Computed values

At the hybrid DFT (HSE06) level, triclinic Be4Si11H21 (space group P-1, #2) shows a calculated min. direct gap of 3.14 eV.
At the DFT (r2SCAN) level, trigonal lithium titanium oxide (Li2TiO2) (space group P31m, #157) shows a shear elastic modulus of 86 GPa and a modulus of elasticity of 204 GPa.
At the hybrid DFT (HSE06) level, HoS2 (space group P-1) (remark: 4f levels left out) shows a calculated energy gap of 3.04 eV.
According to r²SCAN+rVV10, for the best-conducting or the mean polarisation, orthorhombic tantalum hydride (Ta3H2) (space group Cccm, #66) (remark: above a zero of ε1 at 1.05 eV that is too damped to count) has a ħω_p of the lowest plasmon (most conductive polarisation or polarisation average) of 22.70 eV.
According to r²SCAN with the coupling to phonons, Pd3Se2 (space group R32) has a r2SCAN electronic specific heat coefficient γ, including any spin-orbit correction of 5.43 mJ/(mol K²).
At the r²SCAN+U level, orthorhombic copper palladium oxide (Cu3PdO4) (space group Cmmm, #65) shows a bulk modulus of 169 GPa.
At the DFT (r2SCAN) level, Sc3Si5 (space group Fdd2) shows an atomic volume of 17.0 Å3/atom.
According to DFT (r2SCAN), the (20-1) surface of Ca5Sm2Rh (space group C2/m) has a vacuum work function of 2.86 eV.
At the Meep, on r²SCAN+U level, monoclinic copper tantalum niobium oxide (Cu2TaNbO6) (space group C2/m, #12) (gap: own, wavelength: 193, period: 100, width: 30, height: 150) shows a wire-grid polarizer extinction ratio at 193 nm of 31.8 dB and a WGP transmittance at 193 nm of 28 %.
At the DFT (r2SCAN) level, the (310) face of cubic strontium tantalum vanadium oxide (Sr4Ta3VO12) (space group Im-3m, #229) shows a γ_surf of 1.30 J m-2.
At the DFT (r2SCAN) level, monoclinic Zn2Al2SbAsTe2 (space group P21, #4) shows an atomic volume of 27.2 Å3/atom.
At the DFT (r2SCAN) level, triclinic Tl2MgNiAl10F36 (space group P-1, #2) (temperature: 300) shows a four-phonon scattering rate of heat-carrying phonons normalized to their total rate at room temperature (Boltzmann equation, r2SCAN functional) of 9.8 % and a MFP below which phonons contribute 50% of κ_lat at room temperature (r²SCAN, BTE) of 2.7 nm.
At the r²SCAN+U, with HSE06's ε∞ level, monoclinic bismuth iron gallium oxide (Bi2FeGaO6) (space group Pc, #7) shows a highest Γ-point phonon frequency including LO–TO splitting of 674 cm^-1.
Experimentally, In0.2Al0.8N (alloy, P63mc) has a band gap of 4.24 eV (film, along c, 300 K, spectroscopic ellipsometry) and a band gap of 4.44 eV (film, in the basal plane, 300 K, spectroscopic ellipsometry). At the hybrid DFT (HSE06) level, monoclinic ordered In0.2Al0.8N (space group Cc, #9) shows a calculated min. direct gap of 4.13 eV, a bandgap calculated with spin–orbit coupling (SOC) of 4.13 eV, a mass density of 4.32 g/cm3 and an energy above the lowest-energy combination of other phases of 46 meV atom⁻¹.
At the DFT (r2SCAN) level, the (10-2) face of monoclinic MgAl3GeN5 (space group P21, #4) shows a γ_surf of 2.06 J m-2.
According to DFT (r2SCAN), Mg15Al2N2 (space group P3m1) has a net magnetization of 0.00 μB/atom.